compound & space group & case & functional & remark & result & measured \\
\hline
thortveitite-type In2Ge2O7 & - & selenium dopant on a germanium site (SeGe), 1 of 8 replaced & HISS & doubtful: this method may have relaxed the cell to another structure than the given one & calculated widest band gap in the vicinity of the Fermi level 3.114 eV; calculated energy separation between the highest filled and lowest empty states 3.114 eV & undoped In2Ge2O7 (C2/m): band gap = 4.43 eV \\
SiO2 & C2 & carbon dopant on a silicon site (CSi) (site 1 of 4), 25% C doping & DD-PBE0 & - & calculated widest band gap in the vicinity of the Fermi level 11.41 eV; calculated energy separation between the highest filled and lowest empty states 11.41 eV & undoped SiO2 (α-quartz, P3121): band gap = 8.9 eV \\
InVO4-V & - & tellurium dopant on a vanadium site (Te_V), 1 of 4 replaced & DFT (PBEsol) & - & calculated widest band gap in the vicinity of the Fermi level 2.004 eV; calculated energy separation between the highest filled and lowest empty states 0.000 eV & - \\
Na2HOBr & P21/m & neutral hydrogen monovacancy (VH), supercell size: 30 atoms & r2SCAN+D4 & - & calculated widest band gap in the vicinity of the Fermi level 2.439 eV; calculated energy separation between the highest filled and lowest empty states 1.753 eV & - \\
ZrSn4S10 & - & sheet & optB88-vdW & - & calculated widest band gap in the vicinity of the Fermi level 0.848 eV; calculated energy separation between the highest filled and lowest empty states 0.848 eV & - \\
CsB3H8 & Cmcm & neutral hydrogen self-interstitial (H_i), supercell size: 72 atoms & hybrid DFT (HSE06) & - & calculated widest band gap in the vicinity of the Fermi level 3.041 eV; calculated energy separation between the highest filled and lowest empty states 1.834 eV; total spin moment per cell 1 μB; largest atomic spin magnetic moment 0.148 μB & - \\
Al4PAsSb2 & Pmm2 & sulfur dopant on an arsenic site (SAs), 1 of 4 replaced & PBEsol+D3 & - & calculated widest band gap in the vicinity of the Fermi level 0.477 eV; calculated energy separation between the highest filled and lowest empty states 0.000 eV & - \\
CdHg3Se4 & Pmn21 & iodine dopant on a selenium site (ISe) (site 1 of 3), 1 of 16 replaced & hybrid DFT (HSE06) & - & calculated widest band gap in the vicinity of the Fermi level 0.263 eV; calculated energy separation between the highest filled and lowest empty states 0.000 eV & - \\
Al7P4As2Sb & R3m & - & hybrid DFT (HSE06) & - & calculated widest band gap in the vicinity of the Fermi level 0.699 eV; calculated energy separation between the highest filled and lowest empty states 0.699 eV & - \\
Hg2ZnS2Se & Cm & P substituting for S (site 4 of 4), 1 in 12 & MS1 & - & calculated widest band gap in the vicinity of the Fermi level 0.226 eV; calculated energy separation between the highest filled and lowest empty states 0.000 eV & - \\
CaYAgS3 & C2/m & chlorine dopant on a sulfur site (ClS) (next to 4 Ag and 2 Y), 1 of 18 replaced & r2SCAN+D3(BJ)-ATM & - & calculated widest band gap in the vicinity of the Fermi level 1.189 eV; calculated energy separation between the highest filled and lowest empty states 0.000 eV & - \\
Ruddlesden-Popper Ba2SnO4 & I4/mmm & silicon dopant on a tin site (SiSn), 1 of 5 replaced & hybrid DFT (HSE06) & - & calculated widest band gap in the vicinity of the Fermi level 4.303 eV; calculated energy separation between the highest filled and lowest empty states 4.303 eV & - \\
Rb2ThPbS4 & P2/m & bromine dopant on a sulfur site (BrS) (next to 1 Pb, 3 Rb and 2 Th), 6.25% Br doping & hybrid DFT (HSE06) & doubtful: a hybrid seldom loses a moment, so this one has probably kept a false state from its start & calculated widest band gap in the vicinity of the Fermi level 2.429 eV; calculated energy separation between the highest filled and lowest empty states 0.000 eV; total spin moment per cell 0.000 μB; largest atomic spin magnetic moment 0.000 μB & - \\
α-P3N5 & C2/c & arsenic dopant on a phosphorus site (AsP) (site 2 of 2), 16.7% As doping & optB88-vdW & - & calculated widest band gap in the vicinity of the Fermi level 3.640 eV; calculated energy separation between the highest filled and lowest empty states 3.640 eV & P3N5 (amorphous): optical gap = 5.1 eV (film, approximate value) \\
Sn7Ge6Si3 & Pm & lead dopant on a tin site (PbSn) (site 1 of 7), 1 of 14 replaced & PBE0-1/3 & doubtful: the cell isn't fully relaxed & calculated widest band gap in the vicinity of the Fermi level 0.725 eV; calculated energy separation between the highest filled and lowest empty states 0.725 eV & - \\
ScAg3As2O7N & Cm & distant dopant pair & GW (G0W0 from r2SCAN) & doubtful & calculated widest band gap in the vicinity of the Fermi level 1.304 eV; calculated energy separation between the highest filled and lowest empty states 1.304 eV & - \\
Ga3B4P7 & I-4m2 & aluminum dopant on a boron site (AlB) (site 1 of 2), 12.5% Al doping & HISS & - & calculated widest band gap in the vicinity of the Fermi level 1.428 eV; calculated energy separation between the highest filled and lowest empty states 1.428 eV & - \\
Cd5B3O9Cl & Cm & neutral oxygen monovacancy (VO) (site 3 of 5), supercell size: 36 atoms & hybrid DFT (HSE06) & - & calculated widest band gap in the vicinity of the Fermi level 2.512 eV; calculated energy separation between the highest filled and lowest empty states 2.512 eV & - \\
Na2UF6 & P-3 & - & hybrid DFT (HSE06) & doubtful & calculated widest band gap in the vicinity of the Fermi level 3.571 eV & - \\
PbMn2I6 & C2/m & - & RS-DDH & - & calculated widest band gap in the vicinity of the Fermi level 3.540 eV; calculated energy separation between the highest filled and lowest empty states 3.540 eV; largest atomic spin magnetic moment 4.691 μB & - \\
YScInN3 & Pmmn & tin dopant on an indium site (SnIn), 1 of 8 replaced & hybrid DFT (HSE06) & - & calculated widest band gap in the vicinity of the Fermi level 2.166 eV; calculated energy separation between the highest filled and lowest empty states 0.000 eV & - \\
Na2TiF6 & P-31m & neutral fluorine monovacancy (VF), supercell size: 27 atoms & hybrid DFT (HSE06) & - & calculated widest band gap in the vicinity of the Fermi level 5.368 eV; calculated energy separation between the highest filled and lowest empty states 0.748 eV; total spin moment per cell 1 μB; largest atomic spin magnetic moment 0.727 μB & - \\
Ga4AlP3As2 & Cm & neutral aluminum-on-arsenic antisite defect (AlAs) (next to 2 Al and 2 Ga), supercell size: 30 atoms & HISS & doubtful: the moment doesn't fit the electron count, so bands are partly filled on this k-mesh & calculated widest band gap in the vicinity of the Fermi level 0.580 eV; calculated energy separation between the highest filled and lowest empty states 0.000 eV; total spin moment per cell 1 μB; largest atomic spin magnetic moment 0.143 μB & - \\
GaAl5N6 & P3m1 & neutral N vacancy (site 4 of 6), 48-atom cell & HSEsol & doubtful & calculated widest band gap in the vicinity of the Fermi level 2.864 eV; total spin moment per cell 0.500 μB; largest atomic spin magnetic moment 0.039 μB & - \\
Rb2Pt3S4 & Fmmm & neutral H interstitial, 36-atom cell & GW (G0W0 from r2SCAN) & doubtful & calculated widest band gap in the vicinity of the Fermi level 1.119 eV & - \\
Na2PdH4 & I4/mmm & neutral O interstitial, 28-atom cell & GW (G0W0 from r2SCAN) & - & calculated widest band gap in the vicinity of the Fermi level 4.088 eV; calculated energy separation between the highest filled and lowest empty states 4.088 eV & - \\
LiCa3SbO6 & R-3c & - & HSEsol & - & calculated widest band gap in the vicinity of the Fermi level 5.337 eV; calculated energy separation between the highest filled and lowest empty states 5.337 eV & - \\
MgGa2SnAs4 & I-42m & aluminum dopant on a gallium site (AlGa), 1 of 8 replaced & r2SCAN+D3(BJ) & - & calculated widest band gap in the vicinity of the Fermi level 0.870 eV; calculated energy separation between the highest filled and lowest empty states 0.870 eV & - \\
Ac2PH2Br & P-3m1 & - & hybrid DFT (HSE06) & - & calculated widest band gap in the vicinity of the Fermi level 2.282 eV; calculated energy separation between the highest filled and lowest empty states 2.282 eV & - \\
NaBiTi2O6 & P4mm & neutral titanium monovacancy (VTi), supercell size: 40 atoms & WC & - & calculated widest band gap in the vicinity of the Fermi level 2.100 eV; calculated energy separation between the highest filled and lowest empty states 2.100 eV & undoped NaBiTi2O6 (alloy, R3c): band gap = 3.26 eV (diffuse reflectance) \\
M-type GdTaO4 & C2/c & fluorine dopant on an oxygen site (FO) (4-fold site), 6.25% F doping & DSH & - & calculated widest band gap in the vicinity of the Fermi level 5.178 eV; calculated energy separation between the highest filled and lowest empty states 1.034 eV; largest atomic spin magnetic moment 6.986 μB & - \\
Ga2Se2Te & I41md & scandium dopant on a gallium site (ScGa), 1 of 12 replaced & DFT (PBEsol) & - & calculated widest band gap in the vicinity of the Fermi level 1.533 eV; calculated energy separation between the highest filled and lowest empty states 1.533 eV & - \\